formula, symmetry, system, functional, remark, result, experiment
MgTaRh₂ intermetallic, P4/mmm, "(110) facet, 8.6 Å film", hybrid DFT (HSE06), -, work function 4.52 eV, -
TaRh₄ intermetallic, I4/mmm, -, AM05, -, density of states within about 0.4 eV of the Fermi level 1.135 states/eV per atom, -
lithium lutetium nickel germanide (LiLuNiGe), F-43m, "substitutional magnesium impurity at the lithium site (Mg_Li), 1 in 8", hybrid DFT (HSE06), doubtful, calculated widest gap near the Fermi level 0.382 eV; net spin moment of the cell 0.000 μB; largest spin moment on one atom 0.000 μB, -
strontium silver copper silicide (SrAgCuSi₂), I-4m2, "substitutional lead impurity at the silicon site (Pb_Si), 1 in 10", hybrid DFT (HSE06), -, density of states within about 0.4 eV of the Fermi level 0.276 states/eV per atom, -
HfZr2TiN4, C2/m, -, rev-vdW-DF2, -, density of states within about 0.4 eV of the Fermi level 0.377 states/eV per atom, -
lanthanum yttrium antimonide (La₂YSb₂), P4/mbm, "neutral missing lanthanum atom (v_La), 30-atom cell", DFT (r2SCAN), -, density of states within about 0.4 eV of the Fermi level 0.739 states/eV per atom, -
Cd4HgSeTe4, P1, -, DFT (LDA), -, mean electron effective mass 0.03 electron masses, -
InGa₂BAs₄, R3m, -, DFT (PBEsol), -, elastic constant C33 165.3 GPa; elastic constant C44 36.68 GPa; Poisson's ratio (Hill average) 0.270; Vickers hardness (empirical estimate) 5.907 GPa; longitudinal speed of sound in a polycrystal 4.791 km/s; transverse speed of sound in a polycrystal 2.689 km/s, -
calcium lanthanum nitride (CaLa₄N₄), I4/m, "(001) facet, 7.9 Å film", hybrid DFT (HSE06), -, density of states within about 0.2 eV of the Fermi level 0.290 states/eV per atom, -
lanthanum selenide (LaSe₂), C2/m, "substitutional antimony impurity at the selenium site (Sb_Se) (next to 4 La and 1 Se), 1 in 16", PBEsol0, doubtful, calculated widest gap near the Fermi level 0.935 eV, "LaSe2 (P21/c): band gap = 1.06 eV (film, optical transmission)"
uranium iron arsenide (UFeAs₂), P4/nmm, "substitutional cobalt impurity at the iron site (Co_Fe), 25% Co", DFT (LDA), -, density of states within about 0.4 eV of the Fermi level 1.728 states/eV per atom; spin polarisation near the Fermi level -1.96 %, -
Ta₂NbMo₃ intermetallic, P4/mmm, "neutral molybdenum on the tantalum site (Mo_Ta), 24-atom cell", DFT (r2SCAN), -, density of states within about 0.4 eV of the Fermi level 0.665 states/eV per atom, -
AsOF, Cc, "substitutional germanium impurity at the arsenic site (Ge_As), 1 in 12", rVV10, -, net spin moment of the cell 1 μB, -
hcp Ni, P6₃/mmc, "substitutional aluminum impurity (Al_Ni), 1 in 36", DFT (r2SCAN), doubtful, substitution energy -1.51 eV, -
niobium molybdenum tin sulfide (NbMoSn₂S₈), Pmm2, -, HISS, -, density of states within about 0.4 eV of the Fermi level 0.251 states/eV per atom, -
ordered Ba₀.₇₅Sr₀.₂₅O, Amm2, -, DFT (PBEsol), -, static dielectric constant 8.5, -
YPd₂Al intermetallic, P6₃/mmc, "neutral aluminum on the yttrium site (Al_Y), 32-atom cell", rMS-RPBEl, -, density of states within about 0.4 eV of the Fermi level 0.510 states/eV per atom, -
RuIn₂ intermetallic, P4/mmm, "substitutional silver impurity at the indium site (Ag_In), 1 in 16", r2SCAN+SOC, -, substitution energy 0.85 eV, -
NbW₃Se₆Te₂, P3m1, "substitutional arsenic impurity at the tellurium site (As_Te) (site 1 of 2), 1 in 6", PET-OMAD-S (machine-learned potential), doubtful: it includes the strain energy of another functional's geometry, substitution energy 0.10 eV, -
IrGa2, P-62m, "(10-10) surface, 18.4 Å film", hybrid DFT (HSE06), -, work function 4.80 eV, -
yttrium copper silicide (YCuSi), P6₃/mmc, "(11-20) facet, 10.2 Å film", hybrid DFT (HSE06), doubtful: it includes the strain energy of another functional's geometry, surface energy 1.65 J/m², -
calcium iron carbide (CaFeC), P4/nmm, -, hybrid DFT (HSE06), doubtful: it includes the strain energy of another functional's geometry, formation energy 0.39 eV per atom, -
indium gallium phosphide (InGa₆P₇), R3, "neutral missing gallium atom (v_Ga) (site 2 of 2), 28-atom cell", TPSSh, "doubtful: the moment doesn't fit the electron count, so bands are partly filled on this k-mesh", calculated widest gap near the Fermi level 1.384 eV; calculated gap between filled and empty levels 0.000 eV; net spin moment of the cell 1.75 μB; largest spin moment on one atom 0.271 μB, -
Hf2Zr2Zn2In5, Pm, -, PET-OMat-S (machine-learned potential), -, formation energy -0.23 eV per atom, -
NiAuIn₄ intermetallic, P4/mmm, "(101) facet, 3.7 Å film", hybrid DFT (HSE06), -, density of states within about 0.2 eV of the Fermi level 0.520 states/eV per atom, -
Li₂RhGa intermetallic, F-43m, "neutral missing lithium atom (v_Li) (next to 4 Ga and 4 Li), 32-atom cell, from the pure elements", rSCAN, doubtful: it includes the strain energy of another functional's geometry, formation energy 0.99 eV, -
Zr3TaWC5, R3m, "V substituting for Zr (site 3 of 3), 1 in 12", HSEsol, -, density of states within about 0.4 eV of the Fermi level 0.177 states/eV per atom, -
Sn5Si4Ge, Cm, -, mBEEF, doubtful: it includes the strain energy of another functional's geometry, formation energy 0.16 eV per atom, -
ordered Mg₀.₅Zn₀.₅S(010) slab, Pmc2₁, 6.8 Å film, hybrid DFT (HSE06), -, surface energy 0.55 J/m², -
potassium cadmium tin sulfide (K₂CdSnS₄), I-4, "(100) facet, 10.9 Å film", HISS, -, ionization potential 6.78 eV, -
Pt₁₂AgZn₃ intermetallic, P4/mmm, "neutral missing platinum atom (v_Pt) (site 3 of 5), 32-atom cell", DFT (r2SCAN), -, mean outward shift of the defect site's first shell of neighbours -0.050 Å; largest shift of a host atom 0.084 Å, -
MnCoPtGa intermetallic, -, "slab cut parallel to the (110) plane, about 8 Å thick, with Ir for the outermost Co", DFT (PBEsol), -, mean distance to the nearest neighbour 2.543 Å; height between the outermost atoms 6.839 Å; distance from a replaced site to the nearest atom of the rest of the film 2.512 Å, -